First-principles data

Ni (Fm-3m) by DFT (PBE) → mean density of states in a window of roughly ±0.2 eV centred on E_F 1.677 states/eV per atom, mean Fermi speed 2.811 10⁵ m/s, spin polarization near the Fermi level -78.91 %, shear modulus (VRH average) 96.64 GPa, polycrystalline Young's modulus (Hill) 249.7 GPa, elastic stiffness c11 280.3 GPa; vs measured: shear modulus 76 GPa (typical value), Young's modulus 200 GPa (annealed), C11 248.1 GPa (single crystal, 300 K)
B3Al2Sb5 (Imm2) by DFT (PBEsol) → mean density of states in a window of roughly ±0.2 eV centred on E_F 0.046 states/eV per atom
A15 Nb₃Ge, +2% biaxial strain in the (110) plane by DFT (PBEsol) → mean density of states in a window of roughly ±0.2 eV centred on E_F 1.226 states/eV per atom
AuCu2Sn (Pmmn), +1.12% shear strain between [001] and [010] by DFT (LDA) → mean density of states in a window of roughly ±0.2 eV centred on E_F 0.263 states/eV per atom
cubic V₃Si, +2% biaxial strain in the (001) plane by DFT (PBEsol) → mean density of states in a window of roughly ±0.2 eV centred on E_F 1.394 states/eV per atom
GaAuO₂ (P4/mmm), on the lattice of AuInO2 by DFT (r2SCAN) → mean density of states in a window of roughly ±0.2 eV centred on E_F 0.366 states/eV per atom, mean Fermi speed 2.643 10⁵ m/s
NiPdCoFe (Pmmm) by revPBE → mean density of states in a window of roughly ±0.2 eV centred on E_F 0.661 states/eV per atom, mean Fermi speed 3.420 10⁵ m/s, spin polarization near the Fermi level -58.15 %, largest single-site spin moment (m_max) 2.864 μ_B
PtCo₆Fe (P4/mmm) by DFT (PBE) → mean density of states in a window of roughly ±0.2 eV centred on E_F 1.150 states/eV per atom, spin polarization near the Fermi level -66.96 %, largest single-site spin moment (m_max) 2.563 μ_B
ReSnS₄ (P6̄m2), at 1 GPa by DFT (PBE) → mean density of states in a window of roughly ±0.2 eV centred on E_F 0.397 states/eV per atom
GaSbN₂ (P3m1), on the lattice of GaAlN2 by DFT (LDA) → mean density of states in a window of roughly ±0.2 eV centred on E_F 0.303 states/eV per atom, mean Fermi speed 4.292 10⁵ m/s
B1 ZrC by DFT (PBEsol) → mean density of states in a window of roughly ±0.2 eV centred on E_F 0.153 states/eV per atom, mean Fermi speed 5.655 10⁵ m/s, shear modulus (VRH average) 174.1 GPa, polycrystalline Young's modulus (Hill) 420.1 GPa, elastic stiffness c11 506.5 GPa, elastic stiffness c12 104.7 GPa; vs measured: shear modulus 166 GPa (polycrystal, 298 K), Young's modulus 400 GPa (298 K), C11 472 GPa (single crystal, 298 K, carbon-deficient, ZrC0.89 to ZrC0.94), C12 98.7 GPa (cubic, single crystal, 298 K)
Ti₂SrEuO₆ (I4̄2m), +2% biaxial strain in the (100) plane, other dimensions held by DFT (PBEsol) (remark: doubtful) → mean density of states in a window of roughly ±0.2 eV centred on E_F 0.616 states/eV per atom, spin polarization near the Fermi level 68.71 %
Al₂ZnNiZr₂ (C2/m), -1% biaxial strain in the (001) plane by DFT (PBE) → mean density of states in a window of roughly ±0.2 eV centred on E_F 0.700 states/eV per atom, strain energy per atom 1.996 meV atom⁻¹, average in-plane stress (tensile positive) -2.111 GPa
PtPd₄Ge (P6̄m2), on the lattice of Co4PtGe by TPSS → mean density of states in a window of roughly ±0.2 eV centred on E_F 0.557 states/eV per atom
CuNi (P6̄m2) by DFT (PBE) (remark: doubtful) → mean density of states in a window of roughly ±0.2 eV centred on E_F 0.870 states/eV per atom, spin polarization near the Fermi level -29.99 %
AgLa (Pm3̄m) by DFT (PBE) → mean density of states in a window of roughly ±0.2 eV centred on E_F 1.104 states/eV per atom, mean Fermi speed 4.370 10⁵ m/s
CoRhFe₂ (P4/mmm), +3.38% shear strain between [100] and [001] by DFT (PBEsol) → mean density of states in a window of roughly ±0.2 eV centred on E_F 0.817 states/eV per atom, mean Fermi speed 2.894 10⁵ m/s, spin polarization near the Fermi level -63.73 %, largest single-site spin moment (m_max) 2.903 μ_B, strain energy per atom 5.888 meV atom⁻¹, τ 4.620 GPa
ordered TiSe₀.₅S₀.₅ (Imm2), +1.5% biaxial strain in the (100) plane by DFT (PBE) (remark: doubtful) → mean density of states in a window of roughly ±0.2 eV centred on E_F 0.205 states/eV per atom
Bi₂Sn₂Ni₃ (C2/m), +1.5% biaxial strain in the (001) plane by DFT (PBEsol) → mean density of states in a window of roughly ±0.2 eV centred on E_F 0.469 states/eV per atom, strain energy per atom 3.446 meV atom⁻¹, average in-plane stress (tensile positive) 1.992 GPa
NbZrHfN₃ (I4mm), +3% biaxial strain in the (001) plane by DFT (PBEsol) → mean density of states in a window of roughly ±0.2 eV centred on E_F 0.392 states/eV per atom, strain energy per atom 40.51 meV atom⁻¹, average in-plane stress (tensile positive) 18.26 GPa
MoTa₄C₅ (R3̄m), -1.5% biaxial strain in the (10-10) plane by BLYP → mean density of states in a window of roughly ±0.2 eV centred on E_F 0.363 states/eV per atom
ordered InAs₀.₅Sb₀.₅ (C222), -1.5% uniaxial strain along [100] by LAK → mean density of states in a window of roughly ±0.2 eV centred on E_F 0.391 states/eV per atom
BiCoAg₂ (Fm3̄m) by DFT (r2SCAN) (remark: doubtful) → mean density of states in a window of roughly ±0.2 eV centred on E_F 0.344 states/eV per atom, mean Fermi speed 6.261 10⁵ m/s, spin polarization near the Fermi level -0.97 %
Rh (Fm3̄m) by LAK → mean density of states in a window of roughly ±0.2 eV centred on E_F 1.380 states/eV per atom, mean Fermi speed 5.897 10⁵ m/s, shear modulus (VRH average) 133.8 GPa, polycrystalline Young's modulus (Hill) 334.6 GPa, elastic stiffness c11 358.6 GPa, elastic stiffness c12 156.2 GPa; vs measured: shear modulus 150 GPa (fcc), Young's modulus 379 GPa (293 K, low reliability), C11 413 GPa (single crystal), C12 194 GPa (single crystal)